DFT results

When LiAgGa2O4 (P3m1) (uniaxial strain ε = -1.2% along [0001]) is calculated with PET-OMAD-S+D3(BJ) (machine-learned potential), the volume per atom is 11.6 Å³ per atom.

When Mo3W5N8 (C2/m) (uniaxial strain ε = -1.2% along [001]) is calculated with MACE-MPA-0 (machine-learned potential), the volume per atom is 9.9 Å³ per atom.

When SnCSi2O8 (Pmmm) is calculated with GGA-PBEsol, the volume per atom is 8.9 Å³ per atom.

We ran PET-MAD-S 1.6+D3(BJ) (machine-learned potential) on InAl3O6 (R3) (+1.5% biaxial strain in the (10-10) plane) and found that its volume per atom is 9.5 Å³ per atom.

When Pb2BiTaO6 (Amm2) is calculated with LDA, the volume per atom is 15.9 Å³ per atom.

We ran CHGNet 0.3.0 (machine-learned potential) on MnO (I-4m2) (remark: doubtful) and found that its volume per atom is 14.1 Å³ per atom. As measured, MnO (Fm-3m) has a volume of 10.98 Å³/atom (diffraction).

When CdZnSSe (Pmm2) (biaxially strained by +0.8% in the (001) plane) is calculated with SevenNet-0 (machine-learned potential), the volume per atom is 24.9 Å³ per atom.

We ran GGA-PBEsol on Cd2HgZnS4 (Cm) and found that its volume per atom is 21.9 Å³ per atom.

When SnSi3C4 (P3m1) (biaxially strained by +1.5% in the (0001) plane) is calculated with LDA, the volume per atom is 11.7 Å³ per atom.

We ran MACE-MPA-0 (machine-learned potential) on Hf2Au3Ga3 (Amm2) (uniaxial strain ε = -0.8% along [001]) and found that its volume per atom is 17.5 Å³ per atom.

We ran GGA-PBE on Sc3LaO6 (R3) and found that its volume per atom is 13.0 Å³ per atom.

When 1T-HfS2 (P-3m1) is calculated with optB88-vdW, the volume per atom is 22.3 Å³ per atom.